At the SevenNet-0 (machine-learned potential) level, Hg4SeTe3 (space group R-3m) shows a volume of 27.9 Å³/atom.
According to DFT-HSE06, BeZn2SeTe2 (space group P6_3mc) has a volume of 24.8 Å³/atom.
At the r²SCAN+rVV10 level, CsRbH4P2 (space group Pm) shows a volume of 23.9 Å³/atom.
At the DFT-PBEsol level, PdCo8 (space group I4/mmm) shows a volume of 11.0 Å³/atom.
At the PET-OMat-S (machine-learned potential) level, In4B2As3Sb3 (space group P3m1) shows a volume of 27.3 Å³/atom.
According to AM05, WSi2 (space group Fddd) has a volume of 13.3 Å³/atom. Experimentally, WSi2 (I4/mmm) has a volume of 13.48 Å³/atom (diffraction).
At the DFT-r2SCAN level, YRhH6 (space group R-3m) shows a volume of 8.2 Å³/atom.
At the DFT-HSE06 level, Na3In3SeS5 (space group P31m) shows a volume of 21.7 Å³/atom.
At the PBEsol+D3 level, SrSbH (space group R3m) shows a volume of 24.7 Å³/atom.
At the r²SCAN+D3(BJ)-ATM level, Ba2O2Te (space group C2/m) shows a volume of 25.9 Å³/atom.
At the DFT (LDA) level, PtRh3 (space group Cmmm) shows a volume of 13.7 Å³/atom.
At the DFT-PBEsol level, Ta2FeZn3 (space group R-3m) (remark: not the ground state) shows a volume of 13.9 Å³/atom.